DFT results

tetragonal Al$_2$NiRu (P4/mmm, tetragonal) was studied in PBEsol, where its near-Fermi-level density of states (DOS, window half-width ≈ 0.2 eV) equals 0.351 states/eV per atom, its average band velocity magnitude at E$_F$ equals 5.283 10⁵ m/s, its Hill-averaged shear modulus G$_H$ equals 108.8 GPa, its VRH-averaged elastic modulus E equals 274.5 GPa, its elastic constant C$_{11}$ equals 303.6 GPa and its elastic constant C$_{12}$ equals 140.4 GPa.

cubic Ba$_2$MgO$_6$Se (Fm$\bar{3}$m, cubic) was studied in LDA (remark: doubtful: it includes the strain energy of another functional's geometry), where its E$_{form}$ equals -2.49 eV atom⁻¹.

Within PBEsol, monoclinic CrO$_6$SbSr$_2$ (C2/m, monoclinic) (two-up, one-down spin sequence) is found to have a maximum local spin moment of 2.699 μB and an energy relative to the ferromagnetically initialized state of 14.23 meV per Cr atom. Measurements on CrO6SbSr2 (P-1) find an ordered moment of 2.368 μB (for Cr, 2 K, neutron powder diffraction).

Within r²SCAN+D3(BJ), monoclinic FNS$_3$ (Pc, monoclinic) is found to have a V/N of 19.5 Å^3/atom.

Within HSE06, Cu2BiInSe4 (I-42m) is found to have a calculated min. direct gap of 1.624 eV and a median ħω of optical transitions of 4.563 eV.

Within r2SCAN, tetragonal AlIrLiNb (P4$_2$/mmc, tetragonal) is found to have a near-Fermi-level density of states (DOS, window half-width ≈ 0.4 eV) of 0.295 states/eV per atom and a relative energy vs. F$\bar{4}$3m ordering of 169.4 meV/atom.

Within rVV10, CBrN (I4mm) is found to have a calculated electronic band gap of 4.38 eV.

Within HSE03, Co2Pt2Cu3 (C2/m) (-0.75% biaxial strain in the (001) plane) is found to have a calculated electronic band gap of 0.00 eV.

Within evGW0@PBEsol, hexagonal O$_3$W (P6/mmm, hexagonal) is found to have a calculated electronic band gap of 1.54 eV. Measurements on O3W (P6/mmm) find a band gap of 2.81 eV (nanostructure, UV-vis diffuse reflectance).

Within r2SCAN, orthorhombic GeMg$_2$SiSr$_2$ (Pmma, orthorhombic) is found to have a density of 3.455 g cm⁻³ and an average distance from each atom to its closest neighbor of 2.978 angstrom.

Within r2SCAN, rhombohedral Ge$_3$H$_3$O$_6$Sc (R3m, rhombohedral) (under an applied pressure of 6 GPa) is found to have a calculated electronic band gap of 1.93 eV.

Ag5FCl4 (I4/mmm) was studied in GFN1-xTB (tight binding), where its V/N equals 21.9 Å^3/atom.